Task: estimate the OFR2 result for Cd3SeTe2 [No. 156].
Answer: volume 32 Å³/atom

Q: What does r²SCAN give for TaAl [I41/amd]?
A: The volume is 17 Å³/atom.

Q: What does PBEsol+D3(BJ) give for the Ba-Zn-Pb compound Ba2ZnPb [No. 225]?
A: The volume is 33 Å³/atom.

Task: estimate the SG4 result for Ag2Te [P63/mmc].
Answer: volume 24 Å³/atom
In experiments on Ag2Te (P21/c), the volume is 22.61 Å³/atom (diffraction).